DFT results

At the PET-OMat-S+D3(BJ) (machine-learned potential) level, InPS2Se2 (space group C2) shows a volume of 25 Å3/atom.
At the LDA level, NaAgF$_{2}$ (space group P2$_{1}$/m, No. 11) shows a volume of 12 Å3/atom.
At the GGA-PBEsol level, GeSi2 (space group P-3m1) shows a volume of 21 Å3/atom.
At the HSE06 level, ordered Ge$_{0.25}$Si$_{0.75}$ (space group C2/m, No. 12) shows a volume of 21 Å3/atom.
At the r²SCAN level, ZrNi$_{2}$Si$_{2}$ (space group I4/mmm, No. 139) (under uniaxial strain of +1.5% in the [001] direction) shows a volume of 14 Å3/atom. Experiment gives unstrained ZrNi2Si2 (I4/mmm) a volume of 13.61 Å³/atom (diffraction).
According to r²SCAN, beta-lead(IV) oxide (space group P4$_{2}$/mnm, No. 136) (under uniaxial strain of -0.75% in the [100] direction) has a volume of 14 Å3/atom. As measured, unstrained PbO2 (P42/mnm) has a volume of 13.88 Å³/atom (diffraction).
According to MACE-MPA-0 (machine-learned potential), TaTiC$_{2}$ (space group Pmmn, No. 59) has a volume of 11 Å3/atom.
At the vdW-DF-C09 level, MgZn$_{4}$Se$_{2}$STe$_{2}$ (space group Cm, No. 8) shows a volume of 25 Å3/atom.